compound & symmetry & system & experiment & method & atomic volume [Å³/atom] \\
\hline
Al$_{2}$CaGa$_{2}$ & No. 129 & - & Al2CaGa2 (I4/mmm): volume 20.16 Å³/atom (diffraction) & PBEsol & 19.8 \\
CaInMg & No. 129 & - & - & r²SCAN & 27.9 \\
Ga$_{5}$InP$_{6}$ & No. 146 & - & - & PET-MAD-S 1.6 (machine-learned potential) & 21.1 \\
AgRbSe & No. 129 & - & - & LDA & 25.7 \\
AlB$_{4}$N$_{5}$ & No. 82 & - & - & PET-MAD-S 1.6 (machine-learned potential) & 6.7 \\
4H-tin(IV) sulfide & - & ε_[11$\bar{2}$0] = -3.6%, uniaxial & - & rev-vdW-DF2 & 22.7 \\
AuCu$_{2}$ & No. 71 & - & - & EAM (force field) & 13.7 \\
CSi$_{7}$ & No. 25 & - & - & MEAM (force field) & 17.6 \\